First-principles data

formula  symmetry  theory  average volume per atom [A^3/atom]  expt.
orthorhombic Ti₄GaN₂  Cmcm  r²SCAN  12.3  -
CuAuGa2Te4  Pc  r²SCAN  28.6  -
Chevrel-phase PbMo₆S₈  -  r²SCAN  19.2  volume = 18.63 Å³/atom (diffraction)
K6NaCaSc(CN2)6  R3m  r²SCAN  15.4  -
Fe4B6O13  I-42m  HSE06  9.2  -
orthorhombic MgCoAl₄  Pmma  r²SCAN  16.0  -
cubic Ir₃In₃Ge₄  Im3̄m  r²SCAN  18.4  -
orthorhombic Ta₂MoTcNi₂B₄  Pmm2  r²SCAN  10.5  -
monoclinic ordered Zr₀.₂₅Ti₀.₇₅O₂  P2/c  HSEsol  10.2  -
orthorhombic SiOS  P2₁2₁2₁  r2SCAN+D4  17.4  -
rhombohedral CdAlGe₃Si₃AsS  R3m  r²SCAN  22.3  -
trigonal Cu₂Zn₂Ga  P3m1  r²SCAN  14.2  -
CsInSb4  Fdd2  r2SCAN+rVV10  36.0  -
Bi4Ta6Nb13O13  P4mm  r²SCAN  15.4  -
tetragonal BaCaSi  P4/nmm  r2SCAN+rVV10  33.3  -
monoclinic Li₂Bi₂O₅  C2/m  r²SCAN  14.2  -
rhombohedral LaYO₃  R3̄  HSE06  16.0  -
orthorhombic LuVWO₆  Pna2₁  r2SCAN+U  11.3  -
monoclinic La₅Sn₂O₁₂  C2/m  r²SCAN  15.9  -
rhombohedral RbPd₂S₃  R3̄m  r2SCAN+rVV10  23.4  -
rhombohedral MgCN₂  R3̄m  r2SCAN+rVV10  10.7  -
tetragonal CrVO₂ClF  I4/m  r2SCAN+U  14.2  -
CuZn2GaS4  I-4  r²SCAN  19.1  CuZn2GaS4 (I-42m): volume = 19.03 Å³/atom (299 K, diffraction)
tetragonal LiIn₃As₂Se₂  P4̄m2  r2SCAN+rVV10  26.9  -